First-principles data

We ran PBEsol on Ti3Ta2NbC6 [P-3m1] and found that its room-temperature resistivity is 16 μΩ cm.
When InAuNiSn [P3m1] (ε_biax = +1.5% in the (11-20) plane, all other strains zero) is calculated with PBEsol, the room-temperature resistivity is 10 μΩ cm.
We ran PBEsol on ScY3Ag2 [P4/mmm] and found that its room-temperature resistivity is 49 μΩ cm.
When WTiSiGe3 [Amm2] is calculated with r²SCAN, the room-temperature resistivity is 15 μΩ cm.
When Ag4Al [C2/m] is calculated with r²SCAN, the room-temperature resistivity is 6 μΩ cm.
We ran PBEsol on Au2AgCu [Immm] and found that its room-temperature resistivity is 3 μΩ cm.
We ran PBEsol on BaYSb [P4/nmm] (on the lattice of BaCaSb) (remark: doubtful) and found that its room-temperature resistivity is 204 μΩ cm.
When TiAu2Zn [I4/mmm] (fixed TiPd2Zn cell) is calculated with r²SCAN, the room-temperature resistivity is 26 μΩ cm.
When TaNbMoSi6 [P2] is calculated with PBEsol, the room-temperature resistivity is 43 μΩ cm.
When beta-Ti3Au is calculated with r²SCAN, the room-temperature resistivity is 43 μΩ cm.
We ran PBEsol on PtPdNi2Si2 [P3m1] and found that its room-temperature resistivity is 14 μΩ cm.
We ran PBEsol on TaMoN [P4/nmm] and found that its room-temperature resistivity is 11 μΩ cm.
We ran r²SCAN on YAlGe [P-6m2] and found that its room-temperature resistivity is 40 μΩ cm.
We ran r²SCAN on Ti4GaO2S [P-6m2] (remark: doubtful) and found that its room-temperature resistivity is 159 μΩ cm.
When AlZr2Ti [P4/mmm] (fixed MgZr2Ti cell) is calculated with PBEsol, the room-temperature resistivity is 70 μΩ cm.
Experimentally, PdCoO2 (R-3m) at ambient pressure has a resistivity of 3.05 μΩ cm (in the basal plane, 295 K, ion-beam-patterned bars). When PdCoO2 delafossite (at p = 10 GPa) is calculated with r²SCAN, the room-temperature resistivity is 4 μΩ cm.